Computed values

| Crystal | Symmetry | Theory | Remark | Result | expt. |
|---|---|---|---|---|---|
| double perovskite strontium yttrium niobate | - | PBE0 | - | static relative permittivity 31.6 | static permittivity = 32 (ceramic, microwave frequency) |
| rock salt gadolinium arsenide | - | r²SCAN | - | site-resolved spin magnetic moment of Gd 7.03 Bohr magnetons | - |
| rock salt lithium iodide | - | PBE+D3 | - | elastic stiffness constant C33 46.9 GPa; elastic stiffness constant C44 17.0 GPa; elastic stiffness constant C66 17.0 GPa | C44 = 13.5 GPa (rock salt, single crystal) |
| iron(II) bromide | P-3m1 | r2SCAN+D3 | D3 may have made this false | ΔHf -0.73 eV per atom | formation enthalpy = -58.7 kcal/mol, or -0.848 eV/atom |
| alpha-gallium telluride | - | revPBE+D3 | - | V/N 28.8 A^3/atom | volume = 29.94 Å³/atom (diffraction) |
| L12 PdCu3 | - | PET-OMATPES (a learned potential that was trained on r2SCAN), at its own relaxed structure and not DFT's | - | ΔHf -0.10 eV per atom | - |
| hcp Tb | P63/mmc | BEEF-vdW | 4f moments left out | site-resolved spin magnetic moment of Tb 0.00 Bohr magnetons | ordered moment = 9.5 μB (hcp, for Tb, neutron diffraction) |
| Rb2Zn3(SeO3)4 | P21/c | r²SCAN | - | atomization energy per atom 3.70 eV per atom | - |